DFT results

HSE06+D3 run on C12H10Cl2ZnN2O4 (P-1, no. 2), uniaxial strain ∥ [100]: -1.5% finished: cell length a = 3.550 Å, b lattice parameter = 6.631 Å, c = 14.05 Å, mass density = 1.967 g/cc, mean nearest-neighbour (NN) spacing = 1.253 Å, minimum first-shell coordination distance d_min of O = 1.015 Å
GGA-PBEsol run on CuBiW2O8 (P1), at 10 GPa finished: cell length a = 4.854 Å, b lattice parameter = 6.391 Å, c = 5.364 Å, mass density = 9.393 g/cc, mean nearest-neighbour (NN) spacing = 1.899 Å, minimum first-shell coordination distance d_min of Bi = 2.262 Å; vs measured: CuBiW2O8 (P1): a = 6.074, b = 6.083, c = 5.006 Å (crystal structure determination, on the paper's own axes)
r²SCAN run on Ni4 Pd5 (Immm, no. 71), FM state finished: cell length a = 2.717 Å, b lattice parameter = 8.085 Å, c = 10.89 Å, mass density = 10.64 g/cc, mean nearest-neighbour (NN) spacing = 2.572 Å
r²SCAN run on C2 Ta1 Zr2 (C2/c, no. 15) finished: cell length a = 5.589 Å, b lattice parameter = 9.957 Å, c = 5.580 Å, mass density = 8.702 g/cc, mean nearest-neighbour (NN) spacing = 2.210 Å, conventional unit cell angle β = 107.8 degrees
HSE run on Cs1 F2 I1 (P6_3/mmc, no. 194) finished: cell length a = 4.942 Å, mass density = 3.629 g/cc, mean nearest-neighbour (NN) spacing = 2.334 Å
r²SCAN run on La1 Pd1 Si2 (Cmcm, no. 63), biaxially strained by +2.25% in the (001) plane finished: cell length a = 4.448 Å, b lattice parameter = 17.47 Å, c = 4.159 Å, mass density = 6.196 g/cc, mean nearest-neighbour (NN) spacing = 2.643 Å, minimum first-shell coordination distance d_min of Si = 2.436 Å
GGA-PBEsol run on Fe1 Ir3 (Pm-3m, no. 221) finished: cell length a = 3.769 Å, mass density = 19.62 g/cc, mean nearest-neighbour (NN) spacing = 2.665 Å, minimum first-shell coordination distance d_min of Fe = 2.665 Å, longest Fe bond length in the first coordination shell = 2.665 Å; vs measured: a = 3.792 Å (chengdeite), density = 19.3 g/cm³ (chengdeite, X-ray density)
HSE run on wolframite-type NiMoO4 (P2/c, no. 13), at p = 10 GPa finished: cell length a = 4.512 Å, b lattice parameter = 5.582 Å, c = 4.787 Å, mass density = 6.024 g/cc, mean nearest-neighbour (NN) spacing = 1.835 Å, minimum first-shell coordination distance d_min of Mo = 1.764 Å
r²SCAN run on Zr2MnRh (P4/mmm), P4/mmm order with 67% unlike pairs finished: cell length a = 3.212 Å, c = 6.542 Å, mass density = 8.374 g/cc, mean nearest-neighbour (NN) spacing = 2.799 Å
HSE06+D3 run on 4H-SnS2, uniaxial strain ∥ [11-20]: +1% finished: cell length a = 3.651 Å, c = 12.14 Å, mass density = 4.304 g/cc, mean nearest-neighbour (NN) spacing = 2.550 Å, minimum first-shell coordination distance d_min of Sn = 2.550 Å, longest Sn bond length in the first coordination shell = 2.566 Å; vs measured: unstrained SnS2 (berndtite-4H, P63mc): a = 3.65, c = 11.8 Å; unstrained SnS2 (hexagonal, P-3m1): density = 4.51 g/cm³
GGA-PBEsol run on SnO2, sheet finished: cell length a = 3.200 Å, mean nearest-neighbour (NN) spacing = 2.104 Å, vertical distance between the top and bottom atoms = 2.015 Å
r²SCAN run on Si1 Sn1 (P3m1, no. 156), biaxially strained by -2.25% in the (0001) plane finished: cell length a = 4.153 Å, c = 35.11 Å, mass density = 4.649 g/cc, mean nearest-neighbour (NN) spacing = 2.565 Å, minimum first-shell coordination distance d_min of Si = 2.564 Å, longest Si bond length in the first coordination shell = 2.609 Å
r²SCAN run on Ga3 Ti4 V1 (I4/mmm, no. 139) finished: cell length a = 4.382 Å, c = 12.78 Å, mass density = 6.115 g/cc, mean nearest-neighbour (NN) spacing = 2.679 Å
r²SCAN run on Cd1 Hg2 Mg1 Se4 (P3m1, no. 156), biaxially strained by -1% in the (0001) plane finished: cell length a = 4.288 Å, c = 28.45 Å, mass density = 6.258 g/cc, mean nearest-neighbour (NN) spacing = 2.631 Å, minimum first-shell coordination distance d_min of Mg = 2.574 Å, longest Mg bond length in the first coordination shell = 2.596 Å
HSE run on MgCdZn4O6 (P3), -3% biaxial strain in the (0001) plane finished: cell length a = 5.581 Å, c = 5.446 Å, mass density = 5.586 g/cc, mean nearest-neighbour (NN) spacing = 1.969 Å, minimum first-shell coordination distance d_min of O = 1.922 Å, longest O bond length in the first coordination shell = 2.202 Å
r²SCAN run on PtPd3Ni2Si3 (Amm2), -0.75% biaxial strain in the (001) plane finished: cell length a = 3.548 Å, b lattice parameter = 10.47 Å, c = 6.350 Å, mass density = 10.08 g/cc, mean nearest-neighbour (NN) spacing = 2.354 Å, minimum first-shell coordination distance d_min of Pd = 2.399 Å